According to DFT-LDA, Sr$_4$ZrSn$_3$O$_{12}$ in P4/m has a calculated band gap of 2.57 eV. At the r²SCAN level, the tetragonal hafnia(100) surface (10.8 Å slab) (remark: doubtful: the cells may differ in a second way, such as a distortion that only some of them made, so their differences needn't come from the stated change) shows a surface energy of 1.27 J/m². At the r2SCAN+D4 level, a sheet of Bi4SeS5 in Pm (1 layer) shows a cleavage energy of 0.24 J/m². According to GGA-PBEsol, In$_2$GaAlP$_4$ in P3m1 has a lattice constant a of 3.993 Å and a lattice constant c of 13.18 Å. According to PW91, RhSi in P21/c (remark: doubtful) has a density of states within about 0.2 eV of the Fermi level of 0.094 states/eV per atom. According to r²SCAN, neutral Ti$_{Li}$ in LiTi$_3$S$_6$ in P$\bar{3}$m1 (40 atoms/cell) has a density of states within about 0.4 eV of the Fermi level of 0.440 states/eV per atom. According to r2SCAN+rVV10, Ba3Sc2O6 in I4/mmm has a calculated band gap of 2.34 eV. According to rev-vdW-DF2, an atomically thin sheet of ordered SnS$_{0.5}$Se$_{0.5}$ in P2$_1$/m (number of layers: 2) has a mean distance to the nearest neighbour of 2.690 Å, a height between the outermost atoms of 19.91 Å and a mean spacing of the layers of 11.44 Å. According to rSCAN, the (111) surface plane of diamond (carbon) (12.3 Å film with H-terminated surfaces) has an electron affinity of 0.57 eV. According to GGA-PBE, the ordered Sc$_{0.6}$Al$_{0.4}$N(100) surface in C2/m (4.4 Å slab) has a work function of 3.06 eV. According to r2SCAN+D3(BJ)-ATM, the KNa$_2$AsO$_4$(100) surface in I$\bar{4}$2m (14.3 Å slab) has a calculated band gap of 3.90 eV. According to DFT-LDA, neutral Va$_{Zn}$ in L12 NbZn$_3$ in Pm$\bar{3}$m (supercell size: 32 atoms, chemical potential limit: Zn-rich) (remark: doubtful: it includes the strain energy of another functional's geometry) has a defect formation energy of 2.57 eV. At the HSE level, ordered Sb$_2$S$_{1.5}$Te$_{1.5}$ in Cm shows a calculated band gap of 0.72 eV. At the r²SCAN level, BeF$_2$ (beryllium fluoride) in P6$_2$22 shows a volume of 12.1 Å³ per atom. Measurements on it find a volume of 12.43 Å³/atom (diffraction). At the GGA-PBE level, 3R-NbSe2 in R3m (remark: doubtful: it includes the strain energy of another functional's geometry) shows an energy of formation of -0.82 eV per atom. According to GGA-PBE, Pb$_4$O$_2$SeTe in P2/m has a density of 9.021 g/cm³, a mean distance to the nearest neighbour of 2.798 Å, a lattice constant a of 7.063 Å, a lattice constant b of 4.101 Å, a lattice constant c of 7.183 Å and a β of the conventional cell of 109.2 °. According to GGA-PBE, a film with its surfaces parallel to the (110) planes of TiN (titanium mononitride) (around 9 angstroms thick, outermost titanium swapped out for hafnium) has a work function of 3.74 eV. At the DFT-LDA level, an atomically thin sheet of ZrSnS$_4$ in C2/m (number of layers: 3) shows an electron affinity of 6.59 eV. At the PBE+D3(BJ) level, ZrBr in R-3m shows a lattice constant a of 3.487 Å, a lattice constant c of 27.99 Å, a density of 5.784 g/cm³, a mean distance to the nearest neighbour of 2.762 Å and a mean spacing of the layers of 9.331 Å. Experimentally, it has a = 3.5 Å (rhombohedral). At the HSE level, rhombohedral CrCl3 in R-3 shows a largest spin moment on one atom of 2.776 μB. As measured, it has an ordered moment of 2.86 μB (for Cr, at 5.5 K, by neutron diffraction, on a single crystal). According to rev-vdW-DF2, SnGeSb4Te8 in P2/m has a volume of 31.9 Å³ per atom. At the DFT-LDA level, Tl4InNbS6 in Cm (remark: doubtful: it includes the strain energy of another functional's geometry) shows an energy of formation of -0.57 eV per atom. According to r2SCAN+rVV10, W$_4$Te$_3$SSe$_4$ in Pm has a mean electron mass of 0.48 electron masses. According to WC, neutral P$_{Sb}$ in In$_4$PAs$_2$Sb in R3m (32-atom cell, μ$_i$ = μ$_i$(pure element)) has a defect formation energy of -0.35 eV.